Calculated properties

Calculations on AuTa [P4/nmm] (m/n superlattice, m = 4, n = 4) with r²SCAN yield a density of states within about 0.4 eV of the Fermi level of 0.543 states/eV per atom. With GGA-PBEsol, we obtain for MgCd2ZnS4 [Pm] a calculated smallest direct gap of 1.646 eV. With HSE06, we obtain for AlB2-type MnB$_{2}$ (shear strain of +2.25% between the [0001] and [11$\bar{2}$0] directions) (remark: doubtful: the result may have an error that comes from the set-up or the analysis) a largest spin moment on one atom of 3.606 μB. Experimentally, unstrained MnB2 (P6/mmm) has an ordered moment of 2.6 μB (powder, for Mn, neutron diffraction). With HSE06, we obtain for LaCuMg [P$\bar{6}$2m] a formation energy of 0.0 eV/atom. With r²SCAN, we obtain for Zr$_{3}$S$_{4}$Se$_{2}$ [Cm] a calculated band gap of 1.0 eV. Calculations on WNbGe$_{2}$Si$_{2}$ [C2/m] with r²SCAN yield a density of 8.937 g/cm³, a mean distance to the nearest neighbour of 2.684 Å, a lattice constant a of 8.805 Å, a lattice constant b of 3.300 Å, a lattice constant c of 6.598 Å and a β of the conventional cell of 112.0 °. Calculations on ZrPtSe2Te2 [P3m1] with r²SCAN+rVV10 yield a formation energy of -0.9 eV/atom. With GGA-PBEsol, we obtain for SnAlAgTe$_{4}$ [I$\bar{4}$] (remark: doubtful) a static dielectric constant of 15. Calculations on Al$_{2}$Sr$_{3}$O$_{6}$ [I4/mmm] with mBJ yield an electron effective mass of 0.71 m_e. With BLYP, we obtain for Al$_{3}$Ir$_{2}$Y [P6/mmm] (remark: doubtful: it includes the strain energy of another functional's geometry) a formation energy of -0.9 eV/atom. With B3LYP, we obtain for FeFrF$_{6}$ [R$\bar{3}$m] a magnetic moment of 0.4 μB/atom. With r²SCAN, we obtain for ZnCd$_{5}$ [P$\bar{6}$m2] (keeping the Mg$_{5}$Zn lattice) a mean distance to the nearest neighbour of 3.006 Å and a mean distance from the Cd site to its 12 nearest neighbours of 3.122 Å. Calculations on Ga$_{6}$Sr$_{4}$O$_{12}$Te [I$\bar{4}$3m] with LC-ωPBE yield a calculated smallest direct gap of 8.233 eV, a shear modulus (Hill average) of 24.66 GPa, a Young's modulus (Hill average) of 67.40 GPa, an elastic constant C11 of 106.4 GPa, an elastic constant C12 of 73.33 GPa and an elastic constant C44 of 32.25 GPa. With r²SCAN+rVV10, we obtain for CrMo$_{2}$S$_{2}$Se$_{4}$ [P3m1] (remark: not the ground state; doubtful) a volume of 20 Å³/atom. With optPBE-vdW, we obtain for CaZrTeO6 [P312] (remark: without LO-TO splitting) a highest zone-center phonon of 635 cm-1. With HSE06, we obtain for BiFeTe [P2$_{1}$/c] a mean distance from the Bi site to its 3 nearest neighbours of 2.698 Å. Calculations on Ag3CuCl4 [I-42m] (+1.2% biaxial strain in the (100) plane) with PBEsol+U yield a calculated smallest direct gap of 1.041 eV. Calculations on MgInAlSe4 [I-4] with r²SCAN+D3(BJ)-ATM yield a calculated smallest direct gap of 2.456 eV. Calculations on epsilon-Fe (-0.75% equibiaxial strain in (11$\bar{2}$0)) with PBEsol+DMFT yield a calculated band gap of 0.0 eV. As measured, unstrained Fe (Im-3m) has a band gap of 0 eV (a metal, no gap). Calculations on ordered W$_{0.5}$Mo$_{0.5}$Rh [Pmmm] with GGA-PBEsol yield a density of states within about 0.2 eV of the Fermi level of 0.509 states/eV per atom, a shear modulus (Hill average) of 166.8 GPa, a Young's modulus (Hill average) of 424.4 GPa, a Drude plasma energy (mean over directions) of 7.088 eV, a resistivity times mean free path, ρλ (mean over directions) of 7.583 10⁻¹⁶ Ω m² and a Poisson's ratio (Hill average) of 0.272. Calculations on Sr4Sb3AsH4 [Cm] with GGA-PBEsol yield a shear modulus (Hill average) of 16.70 GPa, a Young's modulus (Hill average) of 42.38 GPa, a highest zone-centre vibration of the computed cell of 1840 cm⁻¹, an energy of mixing from SrAsH and SrSbH in the P21/m structure of 10.02 meV/atom, a Poisson's ratio (Hill average) of 0.269 and a longitudinal speed of sound in a polycrystal of 3.399 km/s. Calculations on IrRuZrSi$_{2}$ [I$\bar{4}$m2] with PBEsol+DMFT yield a largest lasting moment of a d shell in the paramagnet of 0.060 μB, a largest instantaneous moment of a d shell of 1.402 μB and a mass enhancement of the quasiparticles of 1.035. With LDA, we obtain for ordered SrCaMg$_{0.5}$Cd$_{0.5}$AsSb [Cm] (remark: doubtful: it includes the strain energy of another functional's geometry) a formation energy of -1.0 eV/atom. With HSE06, we obtain for Nb$_{2}$Ta$_{2}$V [C2/m] a density of states within about 0.2 eV of the Fermi level of 0.948 states/eV per atom.